Simulation summary

UCu2Ge2 (space group I4/mmm) / SevenNet-0 (machine-learned potential) / volume per atom: 16.9 Å3/atom
L12 Ni3Fe, +4.5% biaxial strain in the (111) plane / rMS-RPBEl / volume per atom: 11.5 Å3/atom; vs expt.: unstrained Ni3Fe (Pm-3m): volume = 11.14 Å³/atom (diffraction)